Calculated properties

Q: What does vdW-DF-C09 give for YGa2 (P6/mmm) (at 1 GPa)?
A: The volume per atom is 20.1 Å3/atom.
Experiment gives YGa2 (P6/mmm) at ambient pressure a volume of 21.05 Å³/atom (diffraction).

Task: estimate the PET-MAD-S 1.6 (machine-learned potential) result for NTiZr₂ (P6₃/mmc).
Answer: lowest ω_opt(Γ) (< 0 if imaginary) 50.42 cm-1

Task: estimate the TPSS result for Ag.
Answer: volume per atom 17.1 Å3/atom
Measurements on it find a volume of 16.87 Å³/atom (diffraction).

Q: What does DFT-r2SCAN give for tetragonal LaC2 (I4/mmm) (-1.2% biaxial strain in the (001) plane)?
A: The lattice parameter along the a axis is 3.907 Å, the lattice parameter c is 6.586 Å, the mass density is 5.383 g/cm3, the average distance from each atom to its closest neighbor is 1.742 Å, the smallest first-neighbour distance of carbon is 1.288 Å and the maximum distance from C to its first-shell neighbors is 1.288 Å.
Experimentally, unstrained LaC2 (CaC2 type, I4/mmm) has a = 3.93, c = 6.57 Å. Experimentally, unstrained LaC2 (tetragonal, I4/mmm) has a density of 5.29 g/cm³ (298 K).

Task: estimate the MACE-MPA-0 (machine-learned potential) result for CMoVW (P3m1).
Answer: volume per atom 13.2 Å3/atom

Q: What does DFT-PBEsol give for Pt₃Y (Pm3̄m) (on the lattice of ScPt3)?
A: The λ is 0.226 and the electron mean free path at 300 K is 14.54 nm.

Task: estimate the DFT-PBEsol result for AlBP₂ (R3m) (+1% uniaxial strain along [11-20]).
Answer: lattice parameter along the a axis 3.510 Å, lattice parameter c 17.85 Å, mass density 2.594 g/cm3, average distance from each atom to its closest neighbor 2.077 Å, smallest first-neighbour distance of boron 1.966 Å and maximum distance from B to its first-shell neighbors 2.126 Å

Task: estimate the DFT-PBEsol result for rock-salt CaS (Fm3̄m) (-1.2% uniaxial strain along [001]).
Answer: Voigt-Reuss-Hill Poisson ratio ν_VRH 0.226, isotropic aggregate V_P 6.691 km/s, transverse elastic wave velocity in the polycrystal 3.981 km/s and θ_D from elastic constants 467.4 K

Task: estimate the MS2 result for GaSb.
Answer: electron effective mass 0.03 m₀
When it is measured, the electron mass is 0.042 m_e.

Q: What does DFT-PBEsol give for Al₂Li₃ (R3̄m)?
A: The D(E) averaged from about 0.2 eV below to about 0.2 eV above E_F is 0.195 states/eV per atom, the modulus of rigidity (Hill average) is 36.16 GPa, the Young's modulus (Voigt–Reuss–Hill average) is 83.32 GPa, the elastic stiffness c11 is 115.7 GPa, the elastic stiffness c12 is 14.54 GPa and the elastic stiffness c13 is 2.99 GPa.

Task: estimate the DFT-PBE result for Ge₄MoNb (P4/mmm).
Answer: E_form -0.20 eV per atom

Task: estimate the DFT-PBEsol result for Cd₃Pd₂ (P3̄m1) (remark: without LO-TO splitting).
Answer: highest optical phonon frequency at Γ 187 cm-1